Calculations on AgGeSeS$_{2}$ [C2/m, No. 12] ((001) biaxial strain, ε$_{∥}$ = +3%, ε$_{⊥}$ = 0) with r²SCAN+D3(BJ) yield an average nearest-neighbour interatomic distance of 2.317 Å, a min. Ag–1NN distance of 2.502 Å and a d$_{max}$ from Ag to its first coordination shell of 2.604 Å.

With GGA-PBEsol, we obtain for half-Heusler NbRuSb (biaxial ε$_{∥}$ = -1.2%, (001) plane) an E$_{strained}$ − E$_{unstrained}$ of 5.206 meV atom⁻¹ and a mean in-plane normal stress in the tension-positive convention of -3.499 GPa.

Calculations on Ca$_{3}$ZnO [Pm-3m, No. 221] with SevenNet-0 (machine-learned potential) yield a polycrystalline shear modulus in the Voigt-Reuss-Hill approximation of 27.70 GPa, a polycrystalline Young's modulus (Hill) of 71.09 GPa, a single-crystal elastic constant C11 of 89.54 GPa, a single-crystal elastic constant C12 of 37.25 GPa, a single-crystal elastic constant C44 of 28.78 GPa and a Poisson's ratio (Voigt–Reuss–Hill average) of 0.283.

Calculations on Ca$_{2}$GeSe$_{4}$ [Ama2, No. 40] (in the Sr$_{2}$GeSe$_{4}$ lattice) with r²SCAN yield an average nearest-neighbour interatomic distance of 2.556 Å and an average nearest-neighbor distance at the 8-coordinate Ca site of 3.300 Å.

With GGA-PBEsol, we obtain for Ru$_{4}$PtNi [Cmmm, No. 65] a formation enthalpy of 0.05 eV/atom.

With GGA-PBEsol, we obtain for Zr$_{5}$Al [Cmmm, No. 65] an electronic DOS in a window of about ±0.4 eV centered on the Fermi energy of 1.093 states/eV per atom, a polycrystalline shear modulus in the Voigt-Reuss-Hill approximation of 35.66 GPa, a polycrystalline Young's modulus (Hill) of 95.81 GPa, a highest Γ-point phonon frequency of the simulation cell of 253.1 cm⁻¹, a Poisson's ratio (Voigt–Reuss–Hill average) of 0.344 and a v$_{L}$ (polycrystal) of 4.850 km/s.

With r²SCAN, we obtain for Sc$_{2}$Zr$_{2}$FeRuCo$_{2}$ [I4mm, No. 107] a formation enthalpy of -0.29 eV/atom.

Calculations on SrBi$_{2}$O$_{4}$ [R-3m, No. 166] (uniaxial [11-20] strain of +4.5%) with HSE06+D3(BJ) yield a theoretical direct band gap of 3.429 eV.

Calculations on Pt$_{2}$Ge [I4/mmm, No. 139] (in the Pt$_{2}$Si lattice) with TASK yield an electronic DOS in a window of about ±0.2 eV centered on the Fermi energy of 0.222 states/eV per atom and a mean Fermi velocity ⟨v$_{F}$⟩ of 11.90 10⁵ m/s.

With PET-MAD-S 1.6 (machine-learned potential), we obtain for Ca$_{2}$PdNiZn [Imm2, No. 44] (under 10 GPa) a frequency of the lowest Γ-point optical mode (negative values denote imaginary frequencies) of 113.7 cm⁻¹.

With LDA, we obtain for RbAlC$_{2}$O$_{6}$ [R-3, No. 148] a volume per atom of 11.6 Å^3/atom.

With rVV10, we obtain for HfCu3 [Pm-3m] a formation enthalpy of 0.08 eV/atom.

With GGA-PBEsol, we obtain for 2H-AgAlO$_{2}$ (biaxial ε$_{∥}$ = -0.75%, (11-20) plane) a volume per atom of 10.8 Å^3/atom. As measured, unstrained AgAlO2 (P63/mmc) has a volume of 11.09 Å³/atom (diffraction).

Calculations on A15 Nb$_{3}$Au with TM yield an electronic DOS in a window of about ±0.2 eV centered on the Fermi energy of 1.477 states/eV per atom.

Calculations on BeCN2 [I-4m2] with LDA yield a bulk modulus B$_{0}$ of 133 GPa.

With PBEsol+U, we obtain for MgZnZr$_{6}$O$_{2}$ [Fm-3m, No. 225] (remark: doubtful: the cell and its end members may not have kept one structure) a ΔH$_{mix}$ relative to MgZr$_{3}$O (Pm-3m) and ZnZr$_{3}$O (Pm-3m) of 6.585 meV atom⁻¹.